DFT results

compound & symmetry & system & functional & remark & result & expt. \\
\hline
gas-phase dissociative ionization e⁻ + 1,3-C4F6 → CF2CFCFCF⁺ (rearranged) + F + 2 e⁻ & - & parent molecule: hexafluoro-1,3-butadiene & ωB97M-V//ωB97X-D3(BJ) & - & thermochemical threshold E$_{th}$(0 K) 12.53 eV & - \\
hydroxyl-covered monoclinic HfO$_{2}$(-111) with OH densities of 2.3 nm⁻² (terminal) and 2.3 nm⁻² (bridging) & - & C atom (in C13H17HfO; bonded to 3 H and O) of the adsorbed product of the step O-H* + Hf(MeCp)2Me(OMe) → O-Hf(MeCp)2(OMe)* + CH4, areal coverage of 0.76 per square nanometer & HSE06 ΔSCF on r²SCAN+rVV10 geometries & not checked against measurements; the product may have lower forms & core-level C 1s binding-energy shift (relative to C bonded to 3 H and O in gaseous Hf(MeCp)2Me(OMe)) -0.37 eV & - \\
amorphous InGaZnO4 (cooled at 270 K/ps) & - & O atom (bonded to 2 In and 2 Ga at 1.89 to 2.25 Å), defect-free, quenched sample 2 & r²SCAN & such values missed their lab check; a learned potential made the glass & ¹⁷O C_Q 2.84 MHz; asymmetry η$_{Q}$ of the quadrupole coupling tensor 0.24 & - \\
Ge(100)-(2×1), with one H on each dimer atom & - & etch step (*Ge)2(*GeH)GeH + H2O(g) + H2O(g) → (*Ge)(*GeH)GeH(OH) + *GeH + H2O(g) (H2O breaking the Ge-Ge back bond, with a second H2O as the proton's relay), 1.28 nm² cell & transition-state theory on HSE06-D3(BJ)//r²SCAN+rVV10 & r2SCAN+rVV10 missed its lab check on barriers & log10 of the elementary-step rate constant in s⁻¹ from the adsorbed state at T = 25 °C -22.3; log10 of the elementary-step rate constant in s⁻¹ from the adsorbed state at T = 250 °C -8.5; log10 of the elementary-step rate constant in s⁻¹ from the adsorbed state at T = 600 °C -1.3 & - \\
the aqueous reaction H2O + SiH(OH)(GeH3)(SiH3) → Si(OH)2(GeH3)(SiH3) + H2 & - & undissociated molecules at 1 mol/L in pure water, no explicit solvent & LC-ωPBE-D3(BJ)/SMD//B3LYP-D4 & checked against only a few measurements & G(products) − G(reactants) at 25 °C -71.3 kJ/mol & - \\
amorphous In-Ga oxide (In:Ga = 1:1) & - & O atom (bonded to 1 In and 2 Ga at 1.83 to 2.16 Å), defect-free, quenched sample 4 & r²SCAN with semicore states & such values missed their lab check; a learned potential made the glass & ¹⁷O C_Q 5.85 MHz & - \\
Al/F co-substituted polar orthorhombic Hf$_{0.5}$Zr$_{0.5}$O$_{2}$, Al at 3.12% of the cation sublattice and F at 1.56% of the anion sublattice & - & unstressed, disorder represented by a single Zr$_{16}$Hf$_{15}$AlO$_{63}$F quasirandom cell & LDA & - & ε$_{r}$^S (static, mean) 22.6; static relative permittivity ε$_{r}$ along the long axis a at constant strain 19.6; static dielectric constant along b at fixed strain 24.7; static dielectric tensor component ε$_{33}$ at fixed strain, with 3 along the polar axis c 23.5 & - \\
gas-phase reaction Mo(NMe2)6 + NH3 → Mo(NH2)(NMe2)5 + HNMe2 & - & - & transition-state theory on PBE0-D3(BJ) & not checked against measurements; the barrier from the reactants' complex may be much higher & log10 of the effective first-order rate constant in s⁻¹ for 100 Pa of coreactant at 200 °C -27.3; log10 of the effective first-order rate constant in s⁻¹ for 100 Pa of coreactant at 300 °C -22.2; log10 of the effective first-order rate constant in s⁻¹ for 100 Pa of coreactant at 400 °C -18.6 & - \\
H interstitial in amorphous In-Ga-Zn-O (In:Ga:Zn = 2:2:1) & - & averaged over 3 sites with the hydroxyl O coordinated by 2 In and 1 Ga & HSE & a learned potential made the glass; not checked against measurements & minimum single-hop proton migration barrier to another O, q = +1 0.42 eV & - \\
amorphous Si3N4 with 4.3 NH2 and 4.3 NH per nm² & - & reaction Mo(CO)6 → Mo(CO)5* + CO at a full inhibitor layer of hexafluoroacetylacetone (enol) (bound by Hhfac + NH2* → C5HO2F6* + NH3; 1.7 per nm²), 1.16 nm² cell & HSE06-D3(BJ)//r²SCAN+rVV10 & not checked against measurements; its edge-sharing tetrahedra may be unusually reactive; one patch of a glass that a learned potential made; the slab has a lower form & energy of the transition state with respect to the separated reactants 1.66 eV; activation energy E$_{a}$ referenced to the adsorbed state 2.07 eV; TS energy on the inhibited surface relative to that on the uninhibited surface, each at its best site 1.17 eV; reaction energy to the adsorbed products, relative to the separated reactants 1.49 eV; E(separated products) − E(separated reactants) 1.06 eV & - \\
alpha-quartz O$_{2}$Si & P3$_{2}$21 & fluorine on the oxygen site, net magnetization 0 μB (q = +1), 1 μB (q = 0) & DD-r²SCAN & one charge is never the lowest (negative U); from an extrapolated curve; such values missed their lab check & E$_{rel}$ (q = 0, from the q = +1 geometry) 4.26 eV & - \\
C & Fd-3m & [110] tensile deformation with full transverse and shear relaxation & RPBE & the same calculation in r2SCAN missed its lab check; in r2SCAN an instability sets in before the peak & ideal tensile strength σ$_{ideal}$ at the first Cauchy stress maximum 110.7 GPa & - \\
HCl + InCl$_{2}$(PH$_{2}$)(H$_{2}$O) → PH$_{3}$ + InCl$_{3}$(H$_{2}$O) (in water) & - & 1 M undissociated species in pure water, implicit solvent only & PBE0-D3(BJ)/SMD//B3LYP-D4 & checked against only a few measurements & G(products) − G(reactants) at 25 °C -42.5 kJ/mol & - \\
Si–O bond cleavage in Si(OSiH$_{3}$)$_{2}$(OH)-OH (a cluster model of SiO$_{2}$) by HF$_{2}$⁻ in aqueous solution & - & 3 additional explicit water molecules, 1 M etchant, associative mechanism & DLPNO-CCSD(T)/CBS//B3LYP-D4 plus ωB97M-V/SMD solvation & this method missed its lab check & ΔG$_{RC}$ relative to isolated reactants (T = 25 °C) 16.6 kJ/mol; free energy of the Si–F bond-forming transition state TS1 relative to the isolated reactants at 25 °C 56.7 kJ/mol; Gibbs free energy of the first intermediate (adduct) relative to the separated reactants at 25 °C 32.6 kJ/mol; Gibbs free energy of TS2 (2 H transfers) relative to the separated reactants at 25 °C 52.5 kJ/mol; G(INT2, adduct) − G(separated reactants) at 25 °C 36.2 kJ/mol; ΔG$_{PC}$ relative to isolated reactants (T = 25 °C) 13.0 kJ/mol & - \\
fragmentation of adsorbed Ta(CH$_{3}$)$_{2}$Cl into Ta(CH$_{3}$)Cl and CH$_{3}$ adspecies on Al-terminated Al$_{3}$Ta(110) & - & - & harmonic transition-state theory on rev-vdW-DF2 & this method missed its lab check on barriers; the saddle is mainly another motion than the bond's breaking & log10 of the rate constant of the forward reaction in s⁻¹ at 200 °C 7.6; log10 of the rate constant of the forward reaction in s⁻¹ at 300 °C 8.7; log10 of the rate constant of the forward reaction in s⁻¹ at 400 °C 9.4; log10 of the reverse rate constant in s⁻¹ at 300 °C, per site at unit coverages 7.7 & - \\
amorphous ternary oxide containing indium and zinc in a mole ratio of 1 to 3 & - & Zn atom (bonded to 3 O; 2.12 Å from the defect) at an O vacancy (charge 0; the missing O was bonded to 2 In and 2 Zn; nearest metals In at 1.4 Å, Zn at 2.1 Å, In at 2.7 Å, Zn at 3.2 Å and Zn at 3.3 Å) & LAK on r²SCAN geometries & such values missed their lab check; a learned potential made the glass; includes a lasting rearrangement of the glass & ⁶⁷Zn NMR quadrupolar coupling parameter C_Q -14.7 MHz & - \\
the gas-phase dissociative electron attachment e⁻ + ZnH(tBu) → Zn(tBu) + H⁻ & - & - & CCSD(T)//ωB97X-D3(BJ) & not checked against measurements & thermochemical threshold E$_{th}$(0 K) 2.49 eV & - \\
NbPtGe & Pnma & r2SCAN structure, axes b < a < c & HSE & - & mean Fermi velocity v$_{F}$ 3.76 ×10⁵ m/s & - \\
BaGe$_{3}$Rh & I4mm & - & r²SCAN & - & cell parameter a 4.543 Å; lattice parameter c 10.288 Å & a = 4.524, c = 10.274 Å \\
AlN & - & scandium on the aluminum site, most stable configuration of each charge state & DD-r²SCAN & not checked against measurements & relaxation volume in charge state 0 7.1 Å³; dE_f/dε for biaxial strain in the (001) plane, tension positive, q = 0 -191 meV/%; slope of defect formation energy vs. axial tensile strain, uniaxial stress in the [100] direction, q = 0 -68 meV/% & - \\
the aqueous cleavage of the Ge-H bond of GeH(GeH3)2-H (a cluster model of germanium) by F⁻ & - & 6 further explicit waters, etchant at 1 mol/L, direct path with no adduct & ωB97M-V/SMD//B3LYP-D4 & this method missed its lab check & ΔG$_{RC}$ relative to isolated reactants (T = 25 °C) 20.3 kJ/mol; Gibbs energy of activation Δ‡G from separated reactants (germanium–fluorine bond formation, germanium–hydrogen bond cleavage and hydrogen transfer, T = 25 °C) 159.7 kJ/mol; ΔG$_{PC}$ relative to isolated reactants (T = 25 °C) 43.6 kJ/mol & - \\
Si & - & iron on a lattice site, charge +1, spin 3/2, about Cs symmetry, nucleus: Si with 3 Si at 2.35 Å and 1 Fe at 2.43 Å, 2.43 Å from the atom with the most spin & HSE & not fully relaxed; may be spin-contaminated; not a gapped ground state in this method; sensitive to the k-mesh & integrated spin magnetization in the atom's Voronoi volume -0.242 electrons; site-projected net spin of s character (PAW sphere) -0.017 electrons; atomic p spin population ρ$_{p}$ (PAW sphere) -0.109 electrons; atomic d spin population ρ$_{d}$ (PAW sphere) 0.001 electrons & - \\
free-standing 1T-SnSe$_{2}$ monolayer with Zn at the Sn site & - & - & HSE & a shallow level, mostly set by the cell's size; depends on the cell's size; the same atoms are lower as another defect; such values missed their lab check & charge-state transition level (2+/+) referenced to the VBM 0.61 eV; charge-state transition level (2+/+) under the CBM 0.91 eV; vacuum-aligned ε(+2/+1) -5.97 eV & - \\
amorphous In-Ga oxide (In:Ga = 1:2) & - & In atom (neighbours O at 2.15, 2.15, 2.16, 2.20, 2.21 and 2.63 Å; nearest metal Ga at 3.13 Å; 4.08 Å from the defect) at an O vacancy holding one H (charge 0; as H on metal; the missing O was bonded to 2 In and 1 Ga; nearest metals Ga at 1.6 Å, In at 2.2 Å, In at 2.7 Å, Ga at 3.1 Å and Ga at 3.4 Å) & HSE06 on r²SCAN geometries & not checked against measurements; a learned potential made the glass; this method's Ga and In couplings were 30 to 70% too small in two measured radicals; the isotropic part lacks core polarization; this form is never the stable one in HSE06 & A$_{iso}$(¹¹⁵In) 122 MHz; ¹¹⁵In HFCC (smallest-magnitude principal component) 118 MHz; principal hyperfine parameter A$_{ii}$ of ¹¹⁵In (second largest in magnitude) 119 MHz; principal value of A(¹¹⁵In) with the largest magnitude 128 MHz & - \\